DFT (PBE) run on tantalum arsenide (TaAs) (#186) finished: density of states within about 0.2 eV of the Fermi energy = 1.150 states/eV per atom, mean Fermi velocity ⟨v_F⟩ = 3.975 10⁵ m/s
DFT (PBEsol) run on MoIr (#221) finished: volume = 15 Å^3/atom; vs measured: MoIr (Pmma): volume 14.64 Å³/atom (diffraction)
DFT (PBE) run on MnP-type NiSi (Pnma), +0.8% biaxial strain in the (001) plane finished: volume = 12 Å^3/atom; vs measured: unstrained NiSi (Pnma): volume 12.09 Å³/atom (diffraction)
DFT (PBE) run on molybdenum(VI) oxide (MoO₃), 2D sheet, biaxially strained in plane by +2.25% finished: electron effective mass = 0.97 mₑ
DFT (PBE) run on CaCdZn₆S₈ (#111) finished: density = 3.760 g/cm³, mean nearest-neighbour distance = 2.408 Å, lattice parameter a = 5.612 Å, lattice parameter c = 11.24 Å, mean distance between the calcium site and the 4 closest atoms = 2.651 Å
DFT (PBE) run on aluminum nitride (AlN), uniaxial [0001] strain of -1% finished: direction-averaged hole mass m_h (harmonic mean) = 0.657 mₑ, strain energy = 1.073 meV atom⁻¹, axial stress under uniaxial loading (tensile positive) = -3.109 GPa
BLYP run on Tl3As5O9 (P31m) (remark: doubtful) finished: direction-averaged hole mass m_h (harmonic mean) = 2.224 mₑ
DFT (PBEsol) run on Sn₂FeNbO₆ (#123), at a pressure of 1.5 GPa finished: theoretical E_gap = 0.0 eV
PW91 run on ordered Sr₀.₅Ca₀.₅F₂ (#166) finished: theoretical minimum vertical band gap = 7.308 eV
r2SCAN meta-GGA run on Sr₂CaF₆ (#71), at a pressure of 15 GPa (remark: doubtful) finished: direction-averaged hole mass m_h (harmonic mean) = 2.427 mₑ
DFT (PBE) run on AlBN₂ (#156), -3% equibiaxial strain in (0001) finished: strain energy = 27.80 meV atom⁻¹, average in-plane normal stress (+ tensile, − compressive) = -18.28 GPa
SevenNet-0 (machine-learned potential) run on ordered CdS₀.₅Se₀.₅ (#187), +1.2% equibiaxial strain in (0001) finished: strain energy = 1.971 meV atom⁻¹, average in-plane normal stress (+ tensile, − compressive) = 1.147 GPa